Simulation summary

## Ba2CN2Cl2 in C2/m, no. 12
TPSSh results
calculated E_g: 5.09 eV

## CaAg2SnTe4 in I-42m, no. 121
SevenNet-l3i5 (machine-learned potential) results
compression modulus: 33 GPa

## MgZn6Se7 in R3m, no. 160
PET-OMat-S (machine-learned potential) results
C44: 21.32 GPa
Poisson's ratio from the Hill-averaged bulk and shear moduli: 0.298
isotropic aggregate V_P: 4.274 km s⁻¹
transverse acoustic velocity v_T in polycrystalline form: 2.291 km s⁻¹
elastic Debye temperature θ_D: 263.8 K

## Hf2SiC in P63/mmc
MACE-MPA-0 (machine-learned potential) results
Hill-averaged shear modulus G_H: 100.6 GPa
Hill-averaged Young's modulus: 250.8 GPa
C11: 268.7 GPa
C12: 101.6 GPa
C13: 112.4 GPa
C33: 299.6 GPa

## Na2CaSnCl6 in R3, no. 146
PET-OMAD-S (machine-learned potential) results
Hill-averaged shear modulus G_H: 8.77 GPa
Hill-averaged Young's modulus: 23.57 GPa
C11: 36.93 GPa
C12: 20.64 GPa
C13: 20.25 GPa
C33: 31.04 GPa

## ordered Mg0.25Cd0.25Hg0.5Se0.25Te0.75 in Cm, no. 8
DFT-r2SCAN results
mean separation ⟨d⟩ between cadmium and its 4 closest neighbors: 2.779 Å
mean separation ⟨d⟩ between mercury and its 4 closest neighbors: 2.805 Å

## BiAg2GaS4 in I-4, no. 82
DFT-PBEsol results
remark: without LO-TO splitting
highest Γ-point phonon frequency: 322 1/cm

## γ′-Co4N, ε_biax = +1.6% in the (001) plane
DFT (LDA) results
calculated E_g: 0.00 eV

## Mo6Ge2P in P-62m, no. 189
DFT-r2SCAN results
ρ: 9.371 g/cc
mean nearest-neighbor separation: 2.530 Å
lattice constant a: 6.929 Å
c: 3.204 Å
mean first-shell distance at the Mo site: 2.797 Å

## L10 NiFe, applied [001]–[100] shear of +2.4%
DFT (LDA) results
net magnetization: 1.47 μB/atom
measured: unstrained NiFe (alloy, Fm-3m): saturation moment per atom 1.64 μB (magnetic induction)

## ordered Sc0.4In0.2Ga0.4N in I4mm, no. 107, keeping the Sc2InAl2N5 lattice
HSEsol results
calculated lowest direct band-gap energy E_dir: 1.958 eV

## YSbO3 in R3m, no. 160
DFT-r2SCAN results
formation enthalpy: -2.66 eV/atom

## K2AcScSe4 in P2/m, no. 10
DFT-r2SCAN results
volume per atom: 30.6 Å³ per atom

## SrLaAg2As2 in P-3m1, no. 164
DFT-HSE06 results
DOS within ~0.2 eV of E_F: 0.306 states/eV per atom

## ordered CdS0.6Te0.4 in Imm2, no. 44
HSEsol results
calculated E_g: 0.98 eV
measured: CdS0.6Te0.4 (alloy): optical gap 1.54 eV (film, direct allowed transition, Tauc plot)

## NaNbS3 in R-3, no. 148
DFT-HSE06 results
average electron effective mass: 0.85 m_e

## WO3 in Pm-3m, +2.4% biaxial strain in the (111) plane
DFT-PBEsol results
lowest optical phonon frequency at Γ (imaginary shown as negative): -298.7 1/cm

## Ca4SOF4 in C2/m, no. 12
DFT-PBEsol results
remark: doubtful
average electron effective mass: 0.50 m_e

## IrNiCu2 in P4mm, no. 99
WC results
calculated E_g: 0.00 eV

## LiCa2NSe in P4/mmm, no. 123
PET-MAD-S 1.6+D3(BJ) (machine-learned potential) results
C44: 47.32 GPa
Poisson's ratio from the Hill-averaged bulk and shear moduli: 0.171
isotropic aggregate V_P: 6.411 km s⁻¹
transverse acoustic velocity v_T in polycrystalline form: 4.040 km s⁻¹
elastic Debye temperature θ_D: 504.6 K

## GaBr2I in P63/mmc, no. 194, ε_biax = -0.5% in the (11-20) plane
PET-OMat-S (machine-learned potential) results
volume per atom: 42.6 Å³ per atom

## 1T-NbTe2 in P-3m1, no. 164, under uniaxial strain of +1.5% in the [11-20] direction
optB86b-vdW results
volume per atom: 26.6 Å³ per atom
measured: unstrained NbTe2 (C2/m): volume 26.20 Å³/atom (diffraction)

## Ca2MgSe3 in P-3m1, no. 164
PET-OMAD-S (machine-learned potential) results
C44: 38.27 GPa
Poisson's ratio from the Hill-averaged bulk and shear moduli: 0.240
isotropic aggregate V_P: 4.938 km s⁻¹
transverse acoustic velocity v_T in polycrystalline form: 2.887 km s⁻¹
elastic Debye temperature θ_D: 332.9 K

## MgScAu2 in P63/mmc
DFT-r2SCAN results
volume per atom: 19.2 Å³ per atom